First-principles data

Task: estimate the PET-OMAD-S (machine-learned potential) result for trigonal Al2BAs3 (No. 156) (+1% uniaxial strain along [0001]).
Answer: mean atomic volume 20 Å3/atom

Q: What does PET-OMat-S (machine-learned potential) give for orthorhombic ScPdCu2Ni2 (No. 44)?
A: The mean atomic volume is 13 Å3/atom.

Q: What does DFT (LDA) give for CdI2Cl (C2)?
A: The bulk elastic modulus is 12 GPa.

Task: estimate the DFT (r2SCAN) result for Sc4InC2S (P-6m2).
Answer: formation energy per atom -1.2 eV/atom

Task: estimate the revTPSS result for alpha-NbPd3 (+3.6% shear strain between [110] and [001]).
Answer: computed VBM–CBM gap 0.0 eV

Q: What does DFT (PBEsol) give for orthorhombic MgHfN2 (No. 62)?
A: The mean atomic volume is 13 Å3/atom.

Task: estimate the r²SCAN+D3(BJ) result for orthorhombic Ag3Au3TaNbS8 (No. 21).
Answer: mean atomic volume 26 Å3/atom

Q: What does DFT (r2SCAN) give for cubic Ge6SiO8 (No. 216)?
A: The lowest zone-center optical phonon frequency (negative if imaginary) is -157.1 cm^-1.

Task: estimate the PET-OMAD-S (machine-learned potential) result for cubic Ni3PdSi8 (No. 221).
Answer: bulk elastic modulus 143 GPa

Task: estimate the DFT (PBEsol) result for rhombohedral CaTaO3 (No. 161).
Answer: density of electronic states g(E) within roughly 0.2 eV on either side of the Fermi level 0.313 states/eV per atom, isotropic shear modulus μ (Hill approximation) 54.64 GPa, isotropic Young's modulus in the Voigt–Reuss–Hill (VRH) scheme 147.6 GPa, elastic stiffness coefficient c11 293.2 GPa, elastic stiffness coefficient c12 154.1 GPa and elastic stiffness coefficient c13 149.5 GPa

Q: What does hybrid DFT (HSE06) give for hexagonal Zr6RuAlC4 (No. 187)?
A: The density of electronic states g(E) within roughly 0.4 eV on either side of the Fermi level is 0.288 states/eV per atom.

Task: estimate the hybrid DFT (HSE06) result for Y2SnS4 (C2/m) (remark: without LO-TO splitting).
Answer: highest phonon wavenumber at q = 0 (without LO–TO splitting) 294 cm^-1

Task: estimate the hybrid DFT (HSE06) result for tetragonal CaLaRu2Sn2 (No. 99) (+4.5% biaxial strain in the (001) plane, other dimensions held).
Answer: computed VBM–CBM gap 0.0 eV

Task: estimate the LAK result for hexagonal KPbSb (No. 186).
Answer: electron band mass 0.26 mₑ

Q: What does HISS+SOC give for orthorhombic aluminum vanadate (No. 63)?
A: The computed smallest direct gap is 5.475 eV.

Task: estimate the hybrid DFT (HSE06) result for cubic MgHfPtZn (No. 216) (+1.5% biaxial strain in the (001) plane).
Answer: lowest zone-center optical phonon frequency (negative if imaginary) 88.73 cm^-1

Task: estimate the DFT (r2SCAN) result for monoclinic K2AcLaSe4 (No. 10).
Answer: static relative permittivity 12

Task: estimate the DFT (PBEsol) result for CsCl-type LaTl (No. 221).
Answer: density of electronic states g(E) within roughly 0.4 eV on either side of the Fermi level 0.893 states/eV per atom

In the lab, unstrained TaPt (phase not stated) shows a band gap of 0 eV (a metal, no gap).
Task: estimate the DFT (PBEsol) result for orthorhombic TaPt (No. 51) (+1% uniaxial strain along [001]).
Answer: computed VBM–CBM gap 0.0 eV

Q: What does DFT (PBEsol) give for rhombohedral La2InFeO6 (No. 148) (on the lattice of La2GaFeO6) (remark: doubtful; without LO-TO splitting)?
A: The highest phonon wavenumber at q = 0 (without LO–TO splitting) is 712 cm^-1.

Q: What does MS2 give for orthorhombic KInP2S6 (No. 44) (remark: doubtful: it includes the strain energy of another functional's geometry)?
A: The mixing energy relative to InPS3 and KPS3 in the Immm structure is -1.786 meV/atom.

Task: estimate the PET-MAD-S 1.6 (machine-learned potential) result for In2GaSb3 (Cmc21).
Answer: isotropic shear modulus μ (Hill approximation) 22.65 GPa, isotropic Young's modulus in the Voigt–Reuss–Hill (VRH) scheme 57.99 GPa, Poisson's ratio (Hill) 0.280, Vickers hardness HV from an empirical formula 3.420 GPa, longitudinal wave velocity of the polycrystalline aggregate 3.643 km s⁻¹ and isotropic aggregate VS 2.013 km s⁻¹

Task: estimate the DFT (r2SCAN) result for ScTlTe2 (R-3m).
Answer: mean atomic volume 32 Å3/atom

When Na3As (P63/mmc) is measured, the volume is 25.17 Å³/atom (diffraction).
Q: What does WC give for hexagonal sodium arsenide (No. 194)?
A: The mean atomic volume is 25 Å3/atom.